DFT results

PBE predicts that MoAg (Cmmm) has an enthalpy of formation of 0.50 eV atom⁻¹.
MACE-MPA-0 (machine-learned potential) predicts that V4Co7Ge6 (Im-3m) has a bulk modulus of 170 GPa.
PET-OMat-S (machine-learned potential) gives Ga (Cmcm) a volume of 19.3 Å³/atom. Experimentally, it has a volume of 18.68 Å³/atom (257 K, diffraction).
PBEsol predicts that MnAu (Pm3̄m) has a lattice parameter along the a axis of 3.137 Å, a mass density of 13.55 g/cc and a mean nearest-neighbour distance of 2.717 Å. When MnAu (Pm-3m) is measured, a = 3.255 Å (β, CsCl type).
r²SCAN predicts that GeSiO4 (I-4m2) (on the lattice of ZrSiO4) (remark: doubtful) has a direction-averaged hole mass mh (harmonic mean) of 5.284 m_e.
PBEsol predicts that LaYSc₂O₆ (Cm) (remark: doubtful) has a direction-averaged hole mass mh (harmonic mean) of 1.826 m_e.
PBEsol gives SnSi₁₁ (P4̄m2) a single-crystal elastic constant C33 of 143.7 GPa, a single-crystal elastic constant C44 of 66.21 GPa, a Poisson's ratio (Hill) of 0.236, a Vickers hardness predicted by an empirical model of 8.452 GPa, a longitudinal wave velocity of the polycrystalline aggregate of 7.603 km/s and an isotropic aggregate VS of 4.466 km/s.
PBEsol gives HgZnSeTe (P2) a lattice parameter along the a axis of 7.320 Å, a b of 4.283 Å, a unit cell dimension c of 9.616 Å, a mass density of 7.809 g/cc, a mean nearest-neighbour distance of 2.551 Å and a conventional unit-cell parameter β of 90.40 deg.
optB88-vdW gives AuGa₃ (Pm3̄n) a volume of 19.6 Å³/atom.
PBEsol predicts that vacancy-ordered double perovskite Rb₂SnCl₆ has a Poisson's ratio (Hill) of 0.272, a longitudinal wave velocity of the polycrystalline aggregate of 2.628 km/s, an isotropic aggregate VS of 1.471 km/s and a Debye temperature ΘD from the average sound velocity of 159.5 K.
LDA predicts that BiVS4 (P2/m) has an average DOS within approximately ±0.2 eV of the Fermi level of 0.362 states/eV per atom.
PBE predicts that BaSrLaRuO6 (R3) (-4.5% biaxial strain in the (0001) plane) has a maximum site-projected spin moment of 1.528 Bohr magnetons, an energy relative to the unstrained structure of 17.27 meV per atom and an average of the two in-plane principal stresses (tension taken as positive) of -3.967 GPa.